Simulation summary

Task: estimate the hybrid DFT (HSE06) result for the (110) face of tetragonal O4 V1 W1 (space group I41md, tetragonal) (thickness t = 7.1 Å).
Answer: calculated band gap 0.00 eV

Task: estimate the HLE16 result for the (010) face of orthorhombic Ag2 Se3 Sn1 (space group Cmc21, orthorhombic) (thickness t = 3.7 Å).
Answer: calculated band gap 1.60 eV
Measurements on bulk Ag2 Se3 Sn1 (phase not stated) find a band gap of 0.81 eV (293 K, photoelectric gap, photoconductivity).

Q: What does hybrid DFT (HSE06) give for the (100) surface of InGaBSb3 (space group Imm2) (8.3 Å film) (remark: doubtful)?
A: The calculated band gap is 0.20 eV.

Q: What does hybrid DFT (HSE06) give for tetragonal Hf1 O6 Sc1 Ta1 (space group P42nm, tetragonal)?
A: The calculated band gap is 5.13 eV.

Task: estimate the BEEF-vdW result for the (110) surface of Ca2Ti3O8 (space group C2/m) (15.7 Å film).
Answer: calculated band gap 2.86 eV

Task: estimate the DFT (LDA) result for a sheet of ZrTe2 (space group R-3m) (4 layers).
Answer: calculated band gap 0.00 eV

Q: What does hybrid DFT (HSE06) give for monoclinic Mn1 Pd6 Pt2 (space group C2/m, monoclinic) (remark: not the ground state)?
A: The calculated band gap is 0.00 eV.

Task: estimate the PBEsol+DMFT result for tetragonal Hf5 O2 Ti1 Zr2 (space group I4/mmm, tetragonal).
Answer: calculated band gap 0.00 eV

Q: What does hybrid DFT (HSE06) give for orthorhombic Ba2 Cu1 O3 (space group Immm, orthorhombic)?
A: The calculated band gap is 0.00 eV.

Q: What does hybrid DFT (HSE06) give for the (010) surface of LuYO4 (space group Cm) (3.6 Å film)?
A: The calculated band gap is 4.02 eV.

Q: What does hybrid DFT (HSE06) give for the (100) surface of CaCoPdGe2 (space group I-4m2) (6.1 Å film)?
A: The calculated band gap is 0.00 eV.

Q: What does hybrid DFT (HSE06) give for the (11-20) face of trigonal Cd1 Cl6 Ir1 Rb1 (space group P312, trigonal) (thickness t = 6.5 Å)?
A: The calculated band gap is 2.41 eV.

Q: What does hybrid DFT (HSE06) give for CrB2 (space group R-3m)?
A: The calculated band gap is 0.00 eV.
Measurements on CrB2 (P6/mmm) find a band gap of 0 eV (a metal, no gap).

Q: What does DFT-PBEsol give for a (110) film of La5ScZn4 (about 8 Å thick)?
A: The calculated band gap is 0.00 eV.

Q: What does HISS give for SrAuZn2Ga (space group Fmm2)?
A: The calculated band gap is 0.00 eV.

Task: estimate the HISS result for the (100) face of monoclinic As1 Se3 Tl1 (space group P21, monoclinic) (thickness t = 14.3 Å).
Answer: calculated band gap 1.64 eV

Q: What does DFT (r2SCAN) give for a (001)-oriented slab of As1 Fe1 (around 9 angstroms thick, outermost arsenic swapped out for antimony)?
A: The calculated band gap is 0.00 eV.

Task: estimate the HSEsol result for monoclinic Ba1 Ge2 Ni1 (space group P21/m, monoclinic).
Answer: calculated band gap 0.00 eV

Task: estimate the HSEsol result for triclinic Cd4 Mg1 O8 Zn3 (space group P1, triclinic).
Answer: calculated band gap 1.64 eV

Task: estimate the hybrid DFT (HSE06) result for the (100) surface of YPd2Si2 (space group I4/mmm) (12.3 Å film).
Answer: calculated band gap 0.00 eV
Measurements on bulk YPd2Si2 (I4/mmm) find a band gap of 0 eV (a metal, no gap).

Task: estimate the hybrid DFT (HSE06) result for hexagonal Al3 Ge1 Mg3 Pd1 Sn1 (space group P-6, hexagonal).
Answer: calculated band gap 0.00 eV

Q: What does DFT-PBEsol give for the (100) face of orthorhombic Mo1 Ni5 (space group Cmmm, orthorhombic) (thickness t = 5.3 Å)?
A: The calculated band gap is 0.00 eV.

Task: estimate the hybrid DFT (HSE06) result for the (101) face of tetragonal Ag4 Au1 (space group I4/mmm, tetragonal) (thickness t = 8.5 Å).
Answer: calculated band gap 0.00 eV

Task: estimate the HSE03 result for L12 Fe3Ga (space group Pm-3m, cubic).
Answer: calculated band gap 0.00 eV

Q: What does DFT-PBEsol give for the (10-11) face of hexagonal Co5 Ge3 (space group P63/mcm, hexagonal) (thickness t = 5.6 Å)?
A: The calculated band gap is 0.00 eV.

Q: What does DFT (r2SCAN) give for the (001) surface of Na3Ca2TaO6 (space group Fddd) (14.6 Å film)?
A: The calculated band gap is 3.16 eV.

Q: What does hybrid DFT (HSE06) give for the (110) face of cubic Co1 Hf1 Mn1 Nb1 (space group F-43m, cubic) (thickness t = 6.5 Å)?
A: The calculated band gap is 0.00 eV.

Task: estimate the DFT-PBEsol result for GdCd2 (space group P6/mmm).
Answer: calculated band gap 0.00 eV

Task: estimate the TASK result for Cd6SnO8 (space group Fm-3m).
Answer: calculated band gap 1.31 eV

Q: What does vdW-DF2 give for InAl8 (space group I4/mmm)?
A: The calculated band gap is 0.00 eV.

Q: What does hybrid DFT (HSE06) give for YAgSe2 (space group P2/m)?
A: The calculated band gap is 2.45 eV.

Q: What does optB88-vdW give for PdCu2Zn3 (space group P4/mmm)?
A: The calculated band gap is 0.00 eV.